DFT results

Crystal  Space group  System  Method  Remark  Result  experimental value
FeIr3  Pm-3m  -  r²SCAN  -  bulk modulus B 307 GPa  -
ordered Sc0.25Ga0.75N  No. 8  -  r²SCAN  -  static k value 11.0  -
AgCuHgSiS4  No. 82  -  r²SCAN  -  κ_L along the highest-κ direction at 300 K (r2SCAN, BTE) 0.91 W/m-K  -
Ho2Mg  No. 139  -  r2SCAN+rVV10  -  D_calc 6.92 g cm⁻³; total density of states (TDOS) at E_F 0.84 per eV per atom  -
KCuO  No. 139  -  r²SCAN  without LO-TO splitting  highest phonon wavenumber at q = 0 (without LO–TO splitting) 606 cm⁻¹  -
CaAuGa  No. 62  -  r2SCAN+rVV10  -  V/N 20.9 Å^3/atom  volume 21.31 Å³/atom (diffraction)
ZnTaO3(102) slab  No. 2  -  r²SCAN  -  specific surface energy 0.62 J/m2  -
HoTiSi  P4/nmm  (001) surface  r²SCAN  -  work function 2.81 eV  -
ordered Mg0.5Zn0.5S  No. 115  temperature: 300, mass of: Zn, mass: 24.3  Boltzmann equation in r2SCAN, with Zn's mass set to 24.3  -  Tr(κ_ph)/3 at T = 300 K from the phonon Boltzmann equation at the r2SCAN level, with one atomic species assigned a different mass 34.31 W/m-K; largest eigenvalue of κ_lat (r2SCAN, phonon BTE, T = 300 K, one element's mass altered) 35.74 W/m-K; lowest directional κ_L at 300 K (r2SCAN, phonon BTE, mass of one element altered) 31.44 W/m-K; ratio of κ_ph along the most conductive direction to that along the least conductive at 300 K with one element assigned a different mass (Boltzmann transport, r²SCAN meta-GGA) 1.14; mean phonon thermal conductivity of the isotopically pure crystal at 300 K from the Boltzmann transport equation in r2SCAN, with the mass of one element altered 36.20 W/m-K; r²SCAN BTE mode-averaged phonon linewidth normalized by frequency at 300 K with mass substitution on one element 0.64 %  -
MgMoN2  No. 194  -  DD-r2SCANH with spin-orbit coupling  -  smallest vertical gap relative to the band gap E_g, both from DD-r2SCANH 0.98 eV  -
rock-salt LuTe  -  -  r²SCAN  -  D_calc 9.21 g cm⁻³; E_compound − E_competing phases 89 meV atom⁻¹; cohesive energy per atom 4.53 eV atom⁻¹; total density of states (TDOS) at E_F 0.54 per eV per atom  -
Th2Ge3Sb  Amm2  spin-orbit: if heavy  the bands' velocities (r2SCAN, with PBEsol's spin-orbit correction)  -  bare plasma frequency from the r2SCAN functional, after any correction for spin-orbit effects 3.63 eV  -
ordered Mg0.8Hg0.2S  No. 36  -  r2SCANh  -  static k value 7.8  -
Bi4O7  No. 2  -  HSEsol  -  calculated E_g^dir 2.50 eV; calculated band gap in the presence of spin-orbit coupling 2.33 eV; D_calc 9.45 g cm⁻³; E_compound − E_competing phases -13 meV atom⁻¹  band gap 1.89 eV (optical gap quoted from earlier work)
SrCuSbOSe2  P21/m  -  HSE  -  calculated energy gap 1.90 eV  -
Zr2MoIn  P4/mmm  -  GGA-PBEsol  -  ρ(300 K) for 8 nm × 8 nm wire 42.0 uOhm cm  -
Ni5SnAs2  No. 139  -  r²SCAN  -  formation energy from the elements -0.14 eV atom⁻¹  -
Ti5Re4Al  No. 166  -  r²SCAN  -  net magnetization 0.00 Bohr magnetons per atom  -
Sr2SiS4  No. 4  -  r2SCANh  -  static k value 13.6  -
zinc-blende AlP  -  -  r²SCAN  -  calculated E_g^dir 3.91 eV  smallest direct gap 3.62 eV (zincblende, 300 K, excitonic gap, photoluminescence)
Y2Ni2Al(013) slab  No. 71  no spin  r²SCAN  -  specific surface energy 1.40 J/m2  -
LuMn6AlGe5  No. 187  -  r²SCAN  -  bulk modulus B 88 GPa  -
ZnTe  F-43m  temperature: 300  Boltzmann equation in PET-MAD, on a structure that the potential relaxed and DFT didn't  -  average κ_L at 300 K (MLIP, BTE) 27.99 W/m-K; phonon thermal conductivity in the direction of highest conductivity at 300 K from Boltzmann transport calculations with an ML potential 27.99 W/m-K; lattice thermal conductivity along the least conductive direction at 300 K (BTE, machine-learned potential) 27.99 W/m-K; max-to-min anisotropy ratio of the phonon thermal conductivity at 300 K from BTE calculations with a machine-learned force field 1.00; mean lattice contribution to the thermal conductivity at 300 K with all elements monoisotopic (Boltzmann equation, machine-learnt potential) 29.33 W/m-K; phonon ⟨Γ/ω⟩ at 300 K (MLIP, BTE) 0.95 %  thermal conductivity 0.18 W/(cm K) (cubic, 300 K)
Cu2SiSe3  No. 9  -  r²SCAN  -  bulk modulus B 72 GPa  -
Ti4O5  I4/m  -  r2SCAN, harmonic  -  lowest optical phonon frequency ω_opt(Γ) in r2SCAN (< 0 if imaginary) 46 cm⁻¹; highest optical phonon frequency at the Gamma point calculated with r2SCAN without LO/TO splitting 605 cm⁻¹; lowest r2SCAN vibrational frequency among modes that double the unit cell (negative for an imaginary mode) -115 cm⁻¹; largest imaginary phonon frequency (r2SCAN, given as negative, 0 if none) -115 cm⁻¹; phonon cutoff frequency from r2SCAN 611 cm⁻¹  -
Nb3C  Pmmn  -  r²SCAN  -  r2SCAN square-wire resistivity ρ (w = 8 nm, T = 300 K, any SOC correction included) 37.3 uOhm cm; Drude momentum relaxation time of electrons at 300 K in r2SCAN, with any spin-orbit coupling correction included 12.3 fs; ρ_ph(77 K) from Ziman's formula (r2SCAN, with any SOC correction) 3.21 uOhm cm; bare plasma frequency from the r2SCAN functional, after any correction for spin-orbit effects 3.88 eV; phonon-limited TCR at 300 K (r2SCAN, including any SOC correction) 0.392 % per K; maximum-to-minimum directional resistivity ratio from r2SCAN with any spin-orbit coupling correction 1.34  -
Bi2Sn2Te5  P-3m1  -  r2SCAN+rVV10  -  energy of the next band above the CBM at the same k-point, relative to the CBM 0.19 eV; minimum splitting between the top two valence bands near the VBM 0.29 eV; m_h* along the lightest direction 0.24 m_e; hole effective mass in the heaviest direction 0.71 m_e; energy separation between the VBM and the opposite-spin valence band edge 0.00 eV; splitting between the top two valence bands at the VBM 0.53 eV  -
YCuAs2(112) slab  No. 129  -  r²SCAN  -  work function 4.26 eV  -
Sr2CaLa2Zr3O12  P1  (001) surface  r²SCAN  -  specific surface energy 1.25 J/m2  -
La8Nb7VO32  No. 3  -  r2SCAN+rVV10  -  formation energy from the elements -3.45 eV atom⁻¹  -
NaAcS2  No. 141  -  r²SCAN  -  V/N 27.8 Å^3/atom  -
ThB6  No. 221  -  r²SCAN  -  room-temperature resistivity 6.5 uOhm cm  -